[r2SCAN] YSc4In3N8 in P2/m, C substituting for N (next to 4 In and 2 Sc), 1 in 16: lattice constant a = 7.938 Å, lattice constant b = 3.266 Å, lattice constant c = 8.068 Å, mean distance from the doped site to its 6 nearest neighbours = 2.325 Å, change in volume per atom = 0.800 %
[PET-OMat-S (machine-learned potential)] AlGa5P4As2 in #8: lowest optical phonon at the zone centre (negative if imaginary) = 69.31 cm⁻¹
[LDA] Cr2Rh3Pt4 in C2/m, (001) surface, 15.3 Å film (remark: not the ground state): density of states within about 0.2 eV of the Fermi level = 1.531 states/eV per atom, spin polarisation near the Fermi level = 20.60 %, largest spin moment on one atom = 2.458 μB
[PBEsol] Al3Dy, slab cut parallel to the (111) plane, thickness of about 7 Å, with substitution of the outermost Dy by Li: density of states within about 0.2 eV of the Fermi level = 0.885 states/eV per atom, largest spin moment on one atom = 4.709 μB
[r2SCAN] Sr4In2Au6SnGe7 in I-42m: density of states within about 0.4 eV of the Fermi level = 0.274 states/eV per atom, energy of mixing from Sr2InAu3Sn4 and Sr2InAu3Ge4 in the P-4m2 structure = 0.706 meV/atom
[PET-OMat-S (machine-learned potential)] Ni5Co in #123: bulk modulus = 201 GPa
[r2SCAN] Zn4Mg3S2Se5 in #160, V_Zn^× defect (site 1 of 4), 42-atom host supercell (remark: doubtful: the moment doesn't fit the electron count, so bands are partly filled on this k-mesh): net spin moment of the cell = 1.75 μB, largest spin moment on one atom = 0.304 μB
[r2SCAN+D3(BJ)] HfSTe in #156, 2D slab, number of layers: 2: mean distance to the nearest neighbour = 2.656 Å, height between the outermost atoms = 9.353 Å, mean spacing of the layers = 6.003 Å
[PET-OMat-S (machine-learned potential)] PdCo3La4Ge4N4 in #121: volume = 16.5 Å³/atom
[r2SCAN] RhScAs(10-10) surface in #189, film 17.0 angstroms in thickness: calculated band gap = 0.00 eV
[optB88-vdW] Mg4Ca8Sr in #139, Ba_Ca defect (12-fold site), 12.5% Ba-doped: density of states within about 0.4 eV of the Fermi level = 1.076 states/eV per atom
[r2SCAN] TaZrSi in #129 (remark: doubtful): density of states within about 0.2 eV of the Fermi level = 0.361 states/eV per atom
[PBEsol] hexagonal Na3P(10-10) surface, film 4.3 angstroms in thickness: electron affinity = 2.20 eV
[r2SCAN] In2CuPd5 in #55: lattice constant a = 5.551 Å, lattice constant b = 10.99 Å, lattice constant c = 4.103 Å
[MACE-MPA-0 (machine-learned potential)] Ga2O3 in #60: volume = 9.7 Å³/atom; vs expt.: Ga2O3 (C2/m): volume = 10.44 Å³/atom (273 K, diffraction)
[r2SCAN] Al3Cu2 in #164, Sn_Al defect (6-fold site), site fraction 1/18: lattice constant a = 4.136 Å, lattice constant c = 5.021 Å, mean distance from the doped site to its 6 nearest neighbours = 2.610 Å, change in volume per atom = 2.327 %
[DD-r2SCANH] CsP2H3O6 in #2, V_O^× defect (site 2 of 6), 24-atom host supercell: calculated widest gap near the Fermi level = 8.940 eV, calculated gap between filled and empty levels = 8.940 eV
[r2SCAN] Cu3BaO4 in #65, In_Cu defect (site 2 of 2), site fraction 1/12 (remark: doubtful: the moment doesn't fit the electron count, so bands are partly filled on this k-mesh): calculated widest gap near the Fermi level = 0.433 eV, calculated gap between filled and empty levels = 0.000 eV
[r2SCAN] Ga5CrTi6(001) surface in #71, film 12.0 angstroms in thickness: mean distance to the nearest neighbour = 2.663 Å, distance between the film's outermost nuclei = 10.05 Å, shortest distance between two atoms = 2.548 Å
[r2SCAN+SOC] Sn3PdBa in #107: calculated band gap = 0.00 eV
[r2SCAN+rVV10] LaNiO6I in P312, (11-20) surface, 10.4 Å film: largest spin moment on one atom = 0.908 μB
[HSE06] MgCu2Zn4 in I4/mmm, (101) surface, 7.7 Å film: work function = 4.32 eV
[WC] TiZrHf6N2 in #225: calculated band gap = 0.00 eV
[MACE-MPA-0 (machine-learned potential)] AgRb5Sb2 in #166, Rb_Ag^× defect, 32-atom cell, chemical potentials of the pure elements: formation energy = 1.47 eV